Calculated properties

Formula	Space group	Case	Functional	Remark	Result	measured
Ag2BaFeV2O8	P-3m1, no. 164	-	PBEsol	-	net magnetic moment μ 0.29 Bohr magnetons per atom	-
VPtGa	I4mm	(110) surface, 5.9 Å film	r2SCAN	-	calculated VBM–CBM gap 0.00 eV	-
Heusler Co2MnGa	-	molybdenum-on-cobalt substitution, 1/16 substitution	r²SCAN+rVV10	doubtful	D(E) averaged from about 0.4 eV below to about 0.4 eV above EF 0.798 states/eV per atom; spin polarization ratio near the Fermi energy -0.19 %; total spin magnetic moment of the cell 33.92 Bohr magnetons; largest local magnetic moment (spin contribution) 3.038 Bohr magnetons	-
LaSc5Zn4	-	(101) film, about 10 Å thick, orientation given in the ordered crystal's axes, with hafnium in place of the outermost scandium	rev-vdW-DF2	-	D(E) averaged from about 0.2 eV below to about 0.2 eV above EF 1.266 states/eV per atom	-
La2AgCu4Ge3	P-4m2	Zn substituting for Ge (4-fold site), 1 in 12	r2SCAN	-	substitutional energy 0.50 eV	-
Bi2Se2Te	R3m, no. 160	-	HISS	-	calculated VBM–CBM gap 0.96 eV	Bi2Se2Te (alloy, R-3m): band gap 0.25 eV (ARPES at 10-80 K)
Pd2NiSb6	P-31m	(10-10) surface, 11.4 Å film	r²SCAN+rVV10	doubtful: it includes the strain energy of another functional's geometry	surface energy per unit area 0.92 J/m²	-
YbPb	P4/mmm, no. 123	-	MACE-MPA-0 (machine-learned potential)	-	mean atomic volume 30.0 Å3/atom	volume 28.72 Å³/atom (diffraction)
MgCN2	R-3m, no. 166	germanium-on-nitrogen substitution, 1/32 substitution	PBEsol	-	substitutional energy 6.39 eV	-
ordered Sc0.5In0.5N	Pmc21, no. 26	neutral scandium self-interstitial, 32-site supercell, all Δμ = 0 relative to the elemental phases	PBEsol	-	ΔEf 1.44 eV	-
Nb2Co2GaAs	I-42d	-	HSE06	-	mean atomic volume 14.9 Å3/atom	-
UAsS(1 0 0) surface	P4/nmm, no. 129	7.6 Å thick film	HISS	-	largest local magnetic moment (spin contribution) 2.369 Bohr magnetons	-
La2AuAl6Ge4	R-3m, no. 166	-	r2SCAN	-	unit-cell parameter a 4.260 Å; unit-cell edge length c 53.22 Å; crystal density 5.523 g/cm3; mean nearest-neighbor separation 2.652 Å; shortest interatomic distance 2.549 Å	-
ScIn2AlN4	Amm2, no. 38	neutral indium vacancy, 32 atoms/cell	PBEsol	-	calculated energy gap between occupied and unoccupied states 0.170 eV	-
Ir2Co5	C2/m, no. 12	-	MACE-MPA-0 (machine-learned potential)	without LO-TO splitting	highest phonon wavenumber at q = 0 (without LO–TO splitting) 207 1/cm	-
TiSiSb	P4/nmm, no. 129	-	r²SCAN+D3(BJ)-ATM	-	heat of formation -0.52 eV/atom	-